First-principles data

Q: What does PBEsol+SOC give for cubic TbFe4Au (No. 216)?
A: The net magnetic moment is 2.51 μB/atom.

Q: What does HSE06 give for MnRe$_{2}$O$_{8}$ (P$\bar{3}$m1, no. 164) (remark: not the ground state)?
A: The net magnetic moment is 0.45 μB/atom.

Q: What does HSE06 give for SrMoFeP2 (I-4m2) (spins up-up-down)?
A: The net magnetic moment is 0.18 μB/atom.

Q: What does HISS give for Co$_{3}$Ag$_{3}$Sn$_{2}$ (P$\bar{4}$m2, no. 115)?
A: The net magnetic moment is 0.68 μB/atom.

Q: What does revTPSS give for BiFe2AlO6 (P4/mmm)?
A: The net magnetic moment is 0.58 μB/atom.

Task: estimate the WC result for CoCu$_{3}$ (Pm$\bar{3}$m, no. 221) (up-up-down-down magnetic structure).
Answer: net magnetic moment 0.00 μB/atom

Q: What does r²SCAN give for Fe$_{3}$Co$_{3}$Ni$_{4}$ (P3m1, no. 156)?
A: The net magnetic moment is 1.68 μB/atom.
As measured, Fe3Co3Ni4 (alloy, Fm-3m) has a saturation moment per atom of 1.459 μB (saturation magnetisation from 60-300 K extrapolated to 0 K).

Q: What does TM give for MoFe5 (P-62m) (remark: doubtful)?
A: The net magnetic moment is 0.23 μB/atom.